Calculated properties

| formula | space group | system | method | remark | result | measured |
|---|---|---|---|---|---|---|
| bcc Fe | Im-3m | - | DFT-r2SCAN | - | elastic modulus C12 161.1 GPa; elastic modulus C44 99.14 GPa; largest local spin magnetic moment μ_spin 2.736 μB; Poisson's ratio νH in the Hill approximation 0.344; speed of sound (longitudinal, polycrystalline) 5.840 km/s; isotropic aggregate VS 2.850 km/s | C12 140 GPa (α, 298 K), C44 117 GPa (298 K, ambient conditions), ordered moment 2.2 μB (for Fe, by neutron scattering), Poisson's ratio 0.29 (α, 298 K), longitudinal speed of sound 5.9 km/s (298 K), transverse speed of sound 3240 m/s (298 K, Armco iron) |
| Cd6S2Se3Te | P31m | +1.2% uniaxial strain along [0001] | MACE-MPA-0 (machine-learned potential) | - | elastic strain energy 0.752 meV per atom; tension-positive uniaxial stress 0.681 GPa | - |
| ZnCdTe2 | R3m | +0.75% biaxial strain in the (0001) plane | DFT-PBE | - | calculated Eg (direct) 0.630 eV | - |
| MnNbP2 | P-3m1 | pressure: 4.5 GPa | rSCAN | - | mean density of states in a window of roughly ±0.2 eV centred on EF 0.487 states/eV per atom; Fermi velocity averaged over the Fermi surface 3.758 10⁵ m/s; spin polarisation near the Fermi level -26.86 %; largest local spin magnetic moment μ_spin 2.523 μB | - |
| La2NiO4 | I4/mmm | - | DFT-r2SCAN | - | magnetic moment per atom 0.17 Bohr magnetons per atom | - |
| Mg2CdZnSe4 | Pm | +2% uniaxial strain along [100] | DFT-PBE | - | mean atomic volume 27.0 Å^3/atom | - |
| HfPtPd2Ge2 | P2/m | - | PET-OMAD-S (machine-learned potential) | - | wavenumber of the lowest-lying optical phonon at the Brillouin zone centre (negative if imaginary) 38.38 cm-1 | - |
| rutile MgF2 | - | - | DFT-PBE | - | electron effective mass m* 0.53 m_e | - |
| V6Pt7Ga16 | Fm-3m | - | DFT-PBE | - | largest local spin magnetic moment μ_spin 0.990 μB | - |
| WTiO4 | Cmmm | - | LAK | - | mean density of states in a window of roughly ±0.2 eV centred on EF 0.608 states/eV per atom | - |
| GaB3N3P | Pmm2 | - | SCAN | doubtful: it includes the strain energy of another functional's geometry | E_f -0.45 eV per atom | - |
| ordered In0.2Ga0.6Al0.2N | P1 | P1 ordering, 80% unlike pairs | DFT-PBE | - | density 5.689 g/cm3; average nearest-neighbor distance ⟨dNN⟩ 1.958 Å; a-axis length 5.653 Å; cell length b 6.540 Å; lattice constant c 7.279 Å | - |
| K2SnGeO4 | C2 | - | DFT (LDA) | - | electron effective mass m* 1.35 m_e | - |
| MnFePd6 | P4/mmm | - | PET-OMat-S (machine-learned potential) | - | mean atomic volume 14.9 Å^3/atom | - |
| ordered Ta0.5Nb0.5B | Cc | - | PET-OMat-S (machine-learned potential) | - | isotropic shear modulus μ (Hill approximation) 200.3 GPa; Hill Young's modulus EH 481.3 GPa; ω_max(Γ) of the simulation cell 630.6 cm-1; E − E(Amm2 ordering) 1.109 meV per atom | - |
| ScNbCl8 | P2 | - | PBE+D3(BJ) | - | calculated electronic band gap 1.54 eV | - |